Computed values

| compound | space group | case | method | remark | calculated band gap [eV] | expt. |
|---|---|---|---|---|---|---|
| SnSi2O6 | C222, no. 21 | +1.6% equibiaxial strain in (001), other strain components zero | HSE06@PBE | - | 5.05 | - |
| SnPbO3 | P4mm, no. 99 | in the PbTiO3 lattice | DFT-HSE06 | - | 3.27 | unstrained SnPbO3 (Fd-3m): band gap = 2.8 eV (powder, UV-vis diffuse reflectance) |
| Cd4SSe2Te | Pm, no. 6 | - | PBE+D4 | - | 0.47 | - |
| AsB3O6 | C2, no. 5 | +3% [001] uniaxial strain, lateral dimensions fixed | HSE06@PBE | - | 5.86 | - |
| LaLuO3 | P3m1 | +6.75% shear strain between [0001] and [1-100] | revPBE | - | 4.13 | LaLuO3 (Pnma): optical gap = 5.6 eV (at an unstated temperature, on a single crystal) |
| GaAl5N6 | P31m, no. 157 | - | PBE+D3 | - | 3.81 | - |
| CaAl2Si2 | P-3m1 | +3% biaxial strain in the (0001) plane, other dimensions held | PBEsol+D3 | - | 0.00 | unstrained CaAl2Si2 (CaAl2Si2 type, P-3m1): band gap = 0 eV (a metal, no gap) |
| InBa2SbO6 | P4/mmm, no. 123 | - | DFT-HSE06 | doubtful: the step to a band edge, which was taken from another method's bands, may not hold here | 1.11 | - |
| BiCsF4 | R-3m, no. 166 | at a pressure of 3 GPa | HSE06@PBE | - | 6.08 | - |
| MoHfN2 | P-3m1, no. 164 | (0001) plane strained biaxially by -1% | DFT (LDA) | - | 0.00 | - |
| Cs2SnI6 | Fm-3m | +0.5% biaxial strain in the (110) plane | HSE06@PBE | - | 0.97 | - |
| ordered GaP0.2As0.8 | R3m, no. 160 | (0001) plane strained biaxially by +1.5% | DFT-PBEsol | - | 0.41 | unstrained GaP0.2As0.8 (alloy, F-43m): band gap = 1.65 eV (300 K, direct, electroreflectance) |
| Ga3PAsSb | Imm2, no. 44 | in the In3PAsSb lattice | DFT-r2SCAN | - | 0.00 | - |
| TiZrHf2O8 | C222, no. 21 | (001) plane strained biaxially by +1.2% | r²SCAN+D3(BJ) | - | 3.46 | - |
| Al3PAs2 | P3m1 | - | r²SCAN+rVV10 | - | 1.68 | - |
| cubic ZrO2 | Fm-3m, no. 225 | - | HSE06@PBE | - | 5.43 | band gap = 5.8 eV (cubic fluorite, indirect) |
| PbTh | I4_1/amd, no. 141 | - | DFT-PBEsol | - | 0.00 | - |
| cubic Cs3Sb | - | +2.4% [110] uniaxial strain, lateral dimensions fixed | RPBE | - | 1.03 | unstrained Cs3Sb (DO3, Fm-3m): band gap = 1.6 eV |
| ordered Hg0.5Mg0.5Te | P6_3mc, no. 186 | - | DFT-PBE | doubtful | 0.22 | - |
| W2Hf2N5 | C2/m, no. 12 | (001) plane strained biaxially by +4.5% | DFT-PBEsol | - | 0.00 | - |
| monoclinic HfO2 | - | (100) plane strained biaxially by -0.5% | optB86b-vdW | - | 3.93 | unstrained HfO2 (P21/c): band gap = 5.9 eV |
| ordered Ge0.5Si0.5O2 | Cmmm, no. 65 | - | vdW-DF-cx | - | 2.46 | - |
| cubic ZrBaO3 | Pm-3m, no. 221 | Pm-3m starting model | DFT-PBEsol | - | 3.11 | band gap = 5.1 eV (powder, UV-vis diffuse reflectance) |
| ordered Mg0.4Zn0.6O | R3m, no. 160 | - | DFT-PBE | - | 1.20 | Mg0.4Zn0.6O (alloy, wurtzite, P63mc): optical gap = 4.35 eV (film, 298 K, direct-gap plot, excitonic edge, barrier layer, optical transmittance) |